{"formula": "Cs2Cd2SSe2", "sg": "C2/m, no. 12", "case": "+1% (100) biaxial strain", "xc": "DFT-HSE06", "volume per atom [Å3/atom]": 34.8}
{"formula": "In2Al2PSb3", "sg": "R3m", "xc": "DFT-PBEsol", "elastic modulus C33 [GPa]": 102.5, "elastic modulus C44 [GPa]": 22.00, "Poisson's ratio (Hill)": 0.298, "Vickers hardness predicted by an empirical model [GPa]": 3.651, "longitudinal acoustic velocity (polycrystalline average) [km s⁻¹]": 4.181, "transverse wave speed cT in a polycrystalline solid [km s⁻¹]": 2.244}
{"formula": "intermetallic SrMgAgSn2", "sg": "I-4m2, no. 119", "case": "uniaxially strained by -3% along [001]", "xc": "DFT-HSE06", "D(E) averaged from about 0.2 eV below to about 0.2 eV above EF [states/eV per atom]": 0.197, "uniaxial stress σ (positive in tension) [GPa]": -2.619}
{"formula": "Na2HfWO6 (sodium hafnium tungsten oxide)", "sg": "R-3, no. 148", "xc": "DFT-r2SCAN", "remark": "doubtful: two programs disagree under PBEsol", "lowest ω_opt(Γ) (< 0 if imaginary) [cm^-1]": -31.09}
{"formula": "TaSiAs", "sg": "P4/nmm, no. 129", "xc": "r2SCAN+SOC", "volume per atom [Å3/atom]": 16.1, "experiment": "volume 16.03 Å³/atom (diffraction)"}
{"formula": "AgIn2AsS2", "sg": "I-4m2, no. 119", "xc": "DFT-HSE06", "remark": "without LO-TO splitting", "ω_max(Γ) [cm^-1]": 298}
{"formula": "Mg2CdZnO4 (magnesium cadmium zinc oxide)", "sg": "I-42m, no. 121", "xc": "DFT-r2SCAN", "lowest ω_opt(Γ) (< 0 if imaginary) [cm^-1]": 130.2}
{"formula": "BaHfAs2O8", "sg": "C2/m, no. 12", "xc": "HSE06+BSE", "ground-state direct-exciton binding energy [eV]": 1.203, "lowest bright exciton energy [eV]": 4.959, "refractive index at 589 nm including excitonic effects": 1.850}
{"formula": "cubic Ca2Si", "case": "uniaxially strained by +1.5% along [001]", "xc": "DFT-PBEsol", "E_strained − E_unstrained [meV atom⁻¹]": 1.655, "uniaxial stress σ (positive in tension) [GPa]": 1.200}
{"formula": "ZrMoS4 (zirconium molybdenum sulfide)", "sg": "Pmmn, no. 59", "xc": "rVV10", "lowest ω_opt(Γ) (< 0 if imaginary) [cm^-1]": 22.43}
{"formula": "Cd2Hg3S3Se2", "sg": "Imm2", "case": "+2.4% biaxial strain in the (001) plane", "xc": "HSE12s", "computed band gap [eV]": 0.77}
{"formula": "intermetallic AgLa2Y", "sg": "P4/mmm, no. 123", "xc": "DFT-PBEsol", "lowest ω_opt(Γ) (< 0 if imaginary) [cm^-1]": 19.80}